Crystal, Symmetry, System, Functional, Remark, Result, expt.
Fe2CoNi2, R-3m, -, MACE-MPA-0 (machine-learned potential), -, second-order elastic constant C44 65.75 GPa; Poisson's ratio (Hill) 0.318; isotropic aggregate V_P 5.791 km/s; isotropic aggregate V_S 2.992 km/s; Debye temperature derived from elastic moduli 442.7 K, -
TiTe2, -, sheet, r2SCAN+D3(BJ), -, electronic density of states near the Fermi level (within about 0.2 eV) 0.387 states/eV per atom, -
Zn2SeTe, P3m1, -, revTPSS, -, enthalpy of formation -0.5 eV per atom, -
ZrTi7N8, C2/m, -, rSCAN, -, electronic density of states near the Fermi level (within about 0.4 eV) 0.390 states/eV per atom, -
Cu3CrF7, C2/c, -, PBE+U, -, cell volume per atom 14 A^3/atom, -
24R-SiC, R3m, "[0001], [1-100] shear strain component = +2.4%", GFN1-xTB (tight binding), -, m_e* 0.62 m₀, unstrained SiC (phase not stated): electron mass 0.6 m_e (mean value)
B2 PtAl, Pm-3m, -, DFT (r2SCAN), -, electronic density of states near the Fermi level (within about 0.2 eV) 0.314 states/eV per atom; Fermi velocity averaged over the Fermi surface 9.945 10⁵ m/s; structural energy difference relative to the P213 form 123.3 meV/atom, -
AgCdC12, P6/mmm, -, DFT-PBE, -, enthalpy of formation 0.2 eV per atom, -
Sc2InGaO6, P-3m1, -, SevenNet-l3i5 (machine-learned potential), without LO-TO splitting, highest optical phonon frequency at Γ 599 cm⁻¹, -
Fe2SiO4 spinel, -, (001) in-plane biaxial strain of -3%, DFT-PBE, doubtful, total energy per atom referenced to zero strain 19.75 meV/atom, -
cubic perovskite PbSnO3, Pm-3m, -, revTPSS, -, computed energy band gap 1.7 eV, "PbSnO3 (Fd-3m): band gap 2.8 eV (powder, UV-vis diffuse reflectance)"
CdZn2Te3, P3m1, -, Stillinger-Weber (force field), -, second-order elastic constant C44 16.99 GPa, -
klockmannite CuSe, P63/mmc, -1.5% biaxial strain in the (0001) plane, DFT-PBE, -, computed energy band gap 0.0 eV, -
BiSbTe3, -, 2D slab, DFT (r2SCAN), doubtful, EA 4.4 eV, -
α-SnS, Pnma, -, rVV10, -, unit cell dimension a 11.53 Å; lattice parameter b 4.066 Å; lattice parameter c 4.431 Å; calculated density 4.823 g/cm^3; mean distance to the closest neighbouring atom 2.681 Å, "a = 11.2, b = 3.987, c = 4.334 Å (diffraction, on the paper's own axes), density 5.22 g/cm³ (herzenbergite)"
Mo3ReSe8, Pmm2, -, r2SCAN+rVV10, -, enthalpy of formation -0.6 eV per atom, -
Nb5N6, P63/mcm, (10-10) in-plane biaxial strain of -1%, DFT-PBE, doubtful, electronic density of states near the Fermi level (within about 0.4 eV) 0.289 states/eV per atom, -
RbC8, P6/mmm, (0001) in-plane biaxial strain of +1%, DFT-PBEsol, -, cell volume per atom 13 A^3/atom, -
VHfTaS6, P3m1, -1% uniaxial strain along [1-100], PBE+D3(BJ), -, computed energy band gap 0.0 eV, -
InB2As3, P-6m2, -, DFT (LDA), doubtful: it includes the strain energy of another functional's geometry, enthalpy of formation 0.4 eV per atom, -
Ni2Si2O7, C2/m, -, PBE+U, -, net magnetic moment μ 0.2 μ_B/atom, -
Ti2SiGe, Pmmm, "[010], [001] shear strain component = +4.5%", DFT-PBEsol, -, electronic density of states near the Fermi level (within about 0.2 eV) 0.543 states/eV per atom; total energy per atom referenced to zero strain -2.310 meV/atom; stress in shear -0.682 GPa, -
SrZrO3, P4/mbm, -, WC, doubtful: it includes the strain energy of another functional's geometry, structural energy difference relative to the Pm-3m form -33.10 meV/atom, -
fluorite-type CoSi2, -, under an applied pressure of 4.5 GPa, DFT (r2SCAN), -, cell volume per atom 12 A^3/atom, CoSi2 (Fm-3m) at ambient pressure: volume 12.87 Å³/atom (diffraction)
SnSSe, P-3m1, "-2.4% biaxial strain parallel to (0001), zero out-of-plane strain", PBE+D3(BJ), -, softest optical mode frequency at q = 0 (negative if unstable) 30.29 cm⁻¹, -
Bi2Se3, -, 2D slab, DFT-PBE, -, mean distance to the closest neighbouring atom 2.924 Å; thickness t measured between outermost atomic centres 7.040 Å; unit cell dimension a 4.183 Å; average Se-site bond length (first coordination sphere) 2.992 Å, -
Si2GeSn, P-4m2, (001) in-plane biaxial strain of -2%, PET-MAD-S 1.6 (machine-learned potential), -, softest optical mode frequency at q = 0 (negative if unstable) 83.90 cm⁻¹, -
Ruddlesden–Popper Sr3V2O7, I4/mmm, -, PBE+U, -, cell volume per atom 13 A^3/atom, -
ScAlN2, P4/mmm, "ε = +2% along [100], all other strain components zero", DFT-PBEsol, -, total energy per atom referenced to zero strain 5.378 meV/atom; applied uniaxial stress (σ > 0 for tension) 9.198 GPa, -
Li2TaNbO6, R-3, -, DFT-PBE, -, harmonic mean of the directional hole effective masses 1.848 m₀, -
CoAuSe4, P21/c, -, DFT (LDA), -, computed energy band gap 0.0 eV, -
SiO2, P6322, -, DFT-PBE, without LO-TO splitting, highest optical phonon frequency at Γ 1227 cm⁻¹, SiO2 (P42/mnm): highest zone-centre phonon 966.2 cm⁻¹ (Raman)